## Cr2AlC MAX phase [P63/mmc]
HSE06+D3 results
spin moment of Cr: 2.04 μB
spin moment of C: 0.18 μB

## Zn3P2S8 [P-4n2]
revPBE results
volume: 23 Å³ per atom
lab value: volume 21.31 Å³/atom (diffraction)

## Cs2CO3 [P21/c]
r2SCAN+rVV10 results
remark: it relaxed far from the starting structure
lattice constant a: 6.042 Å
lattice constant b: 10.082 Å
lattice constant c: 8.063 Å
cell angle β: 97.84 degrees

## ottemannite Sn2S3
RPBE results
remark: it relaxed far from the starting structure
formation energy: -0.4 eV per atom
lab value: formation enthalpy -263.6 kJ/mol, or -0.5464 eV/atom (orthorhombic, 298 K)

## Ba4Cu3Ge20 [Pm-3n]
r2SCAN results
volume: 23 Å³ per atom
lab value: volume 22.53 Å³/atom (diffraction)

## B3 BeTe
RPBE results
formation energy: -0.4 eV per atom

## Ba4Ru3O10 (barium ruthenium oxide) [Cmce]
optB86b-vdW results
spin moment of Ru: 0.73 μB
lab value: ordered moment 1 μB (for Ru, roughly, the largest, on the Ru at the trimers' ends)

## B2 ScPt [Pm-3m]
optB86b-vdW results
formation energy: -1.3 eV per atom
lab value: formation enthalpy -209.6 kJ/mol

## Pd2Si (palladium silicide) [P-62m]
r2SCANh results
magnetic moment: 0.0 μB per atom

## LiBaB9O15 [R-3c], on the r2SCAN structure
HLE17 results
computed least direct gap: 7.51 eV

## eitelite Na2Mg(CO3)2
r2SCAN+rVV10 results
lattice constant a: 4.913 Å
lattice constant c: 16.115 Å
lab value: a = 4.938, c = 16.388 Å (298 K, synchrotron powder XRD)

## layered LiCoO2 [R-3m]
r2SCAN results
lattice constant a: 2.810 Å
lab value: a = 2.816, c = 14.016 Å (powder, cathode from discharged cell, before storage, X-ray diffraction)

## intermetallic RuIn3 [P42/mnm]
vdW-DF-cx results
computed band gap: 0.2 eV

## Cs2MgGe3Se8 [P212121]
r2SCAN-L results
formation energy: -0.8 eV per atom

## zinc-blende AlAs
r2SCAN-L results
computed band gap: 1.7 eV
lab value: band gap 2.15 eV (zinc blende, 300 K, indirect)

## RbAuCl4 [C2/c]
revTPSS results
computed band gap: 2.2 eV
lab value: optical gap 2.37 eV (layered ABX4 type, monoclinic, powder absorption spectroscopy)

## alunite (KAl3(SO4)2(OH)6)
HSEsol results
isotropic shear modulus: 53.3 GPa
isotropic Young's modulus: 126 GPa
isotropic Poisson's ratio: 0.177
elastic constant C11: 195 GPa
elastic constant C12: 48.9 GPa
elastic constant C13: 24.9 GPa

## monoclinic Cu2GeS3 [Cc]
r2SCAN+rVV10 results
longitudinal speed of sound: 5.46 km/s
transverse speed of sound: 2.85 km/s
Debye temperature: 358 K
lab value: longitudinal speed of sound 5.66 km/s (298 K, ultrasonic), Debye temperature 254 K (300 K)

## Ba4Ga4SnSe12 (barium gallium tin selenide) [P-421c]
r2SCAN+D3 results
computed least direct gap: 1.96 eV
lab value: band gap 2.16 eV (tetragonal)

## rock-salt TaC [Fm-3m]
HSE06 results
lattice constant a: 4.443 Å
lab value: a = 4.456 Å

## scheelite-type SrMoO4 [I41/a]
rev-vdW-DF2 results
lattice constant a: 5.412 Å
lattice constant c: 12.014 Å
lab value: a = 5.36, c = 11.94 Å (scheelite)

## dimorphite (As4S3)
vdW-DF2 results
formation energy: -0.1 eV per atom

## Hf3Ge2 (hafnium germanide) [P4/mbm]
r2SCAN results
formation energy: -0.8 eV per atom

## CeCoIn5 [P4/mmm]
vdW-DF-cx results
volume: 22 Å³ per atom
lab value: volume 22.80 Å³/atom (diffraction)

## Na2Te [Fm-3m]
r2SCAN results
computed least direct gap: 2.64 eV

## BeAlSiO4(OH) [P21/c]
SCAN results
bulk modulus: 160 GPa
lab value: bulk modulus 159 GPa (euclase, single crystal, isothermal, pressure derivative assumed 4, static compression)

## Ca10Ge16B6O51 [Pba2]
r2SCAN results
volume: 11 Å³ per atom

## half-Heusler ZrNiSn [F-43m]
r2SCAN+D3 results
bulk modulus: 136 GPa

## PbCuAsS3 [Pmn21]
r2SCAN results
electronic permittivity: 8.40

## Li3NiCoMnO6 [C2]
RPBE results
remark: the highest of several in any direction
LO phonon at Γ: 600 cm⁻¹

## K2NiF4-type Sr2TiO4
r2SCAN results
cohesive energy: 6.15 eV per atom

## tetragonal Na3SbS4 [P-421c]
BEEF-vdW results
computed least direct gap: 1.97 eV